Calculated properties

r²SCAN predicts that Mo6Co6C in Fd-3m (remark: the magnetic order is undecided) has a magnetic moment per atom of 0.73 μB/atom. r²SCAN predicts that LiCuMnTe2 in Fdd2 has a ΔE$_f$ of -0.55 eV per atom. HSEsol gives YLuN$_2$ in R$\bar{3}$m a magnetic moment per atom of 0.00 μB/atom. r²SCAN predicts that Co$_2$Ni$_3$Zn$_3$Se$_8$ in P$\bar{4}$ has a magnetic moment per atom of 0.00 μB/atom. r²SCAN gives silver tantalate in Im$\bar{3}$ a ΔE$_f$ of -2.23 eV per atom. r²SCAN+rVV10 predicts that Li$_2$KAs in Pmmn has an atomic volume of 22.9 Å³ per atom. rev-vdW-DF2 predicts that In2PdI8 in C2/m, #12 has a magnetic moment per atom of 0.00 μB/atom. r²SCAN+U predicts that yavapaiite (potassium iron(III) sulfate) has an atomic volume of 13.8 Å³ per atom. When KFe(SO4)2 (C2/m) is measured, the volume is 13.72 Å³/atom (diffraction). r²SCAN gives MgBaAsH in Pmn2$_1$ a magnetic moment per atom of 0.00 μB/atom. r²SCAN predicts that Co$_4$Fe$_2$VTi in P4/mmm has a theoretical density of 7.71 g/cc, an E$_{hull}$ (compound itself excluded from the hull) of 19 meV per atom, a cohesion energy of 4.93 eV per atom and a density of states at the Fermi level of 0.49 per eV per atom. r²SCAN+U gives NiCaF$_5$ in C2/m a ΔE$_f$ of -2.82 eV per atom. r²SCAN+rVV10 gives Ca4PbO5 in P21/m (no spin) a ΔE$_f$ of -2.82 eV per atom. DD-RSH-CAM gives CaAlSiH in P3m1 a calculated smallest vertical gap relative to the band gap E$_g$, both from DD-RSH-CAM of 0.81 eV. phonons alone in PBEsol, at 300 K predicts that KBi2 in Fd-3m has an electron mean free path at 300 K of 5.5 nm. r²SCAN+U predicts that PdNiO$_3$ in R$\bar{3}$ has a ΔE$_f$ of -0.86 eV per atom. PBE predicts that AlCo$_3$U$_2$ in P6$_3$/mmc has a ΔE$_f$ of -0.33 eV per atom. HSE06 predicts that Tl$_3$KF$_6$ in Fm$\bar{3}$m has an atomic volume of 20.4 Å³ per atom. r²SCAN gives Ga$_2$Co$_2$Ge in P$\bar{4}$c2 an atomic volume of 13.5 Å³ per atom. r²SCAN+rVV10 gives TiAg$_2$Br$_6$ in C2 a ΔE$_f$ of -0.89 eV per atom. r²SCAN predicts that TcRhGeAs in Pmn21 (remark: the magnetic order is undecided) has a largest local moment of 0.24 Bohr magnetons, a μ$_{0M}$ of 0.07 T, an absolute spin polarisation at the Fermi level of 29 % and a ferromagnetic stabilization energy relative to the lowest competing magnetic order of 1.3 meV per magnetic atom. PBE predicts that Ga$_4$Pt$_2$Ir$_2$Y$_3$ in Immm has an atomic volume of 19.1 Å³ per atom. r²SCAN+U gives manganese tungstate in F$\bar{4}$3m a magnetic moment per atom of 0.00 μB/atom. r²SCAN+rVV10 predicts that Rh$_4$Mn$_3$Sb$_3$ in P$\bar{3}$m1 has an atomic volume of 17.3 Å³ per atom. HSE06 predicts that Bi$_2$PdCs$_2$ in Cmcm has a calculated bandgap energy of 0.99 eV. PBE predicts that hexagonal lithium phosphide has an atomic volume of 14.6 Å³ per atom. Experiment gives it a volume of 14.63 Å³/atom (167 K, diffraction). r²SCAN+rVV10 predicts that Y2CuO4 in I4/mmm has an atomic volume of 11.8 Å³ per atom. HSE06 gives CsAlMo2O8 in P-3m1 a magnetic moment per atom of 0.00 μB/atom. r²SCAN+rVV10 gives CuSiB$_6$ in R$\bar{3}$m a magnetic moment per atom of 0.00 μB/atom. r²SCAN predicts that GaZnSc$_6$ in Fm$\bar{3}$m has a largest local moment of 0.37 Bohr magnetons, a μ$_{0M}$ of 0.20 T, an absolute spin polarisation at the Fermi level of 84 % and a ferromagnetic stabilization energy relative to the lowest competing magnetic order of 32 meV per magnetic atom. HSE06 predicts that CaBe2AsP in Pnma has a calculated bandgap energy of 1.03 eV. r²SCAN gives iron oxyhydroxide in Pca2$_1$ an atomic volume of 8.3 Å³ per atom. When FeO(OH) (Cmc21) is measured, the volume is 9.32 Å³/atom (diffraction). r²SCAN+rVV10 gives manganese(II) bromide in C2/m a theoretical density of 4.58 g/cc, an E$_{hull}$ (compound itself excluded from the hull) of 22 meV per atom and a cohesion energy of 3.34 eV per atom. In experiments on MnBr2 (P-3m1), the density is 4.385 g/cm³ (298 K, specific gravity 25/4 C) and the cohesive energy is 3.09 eV per atom (heats of formation).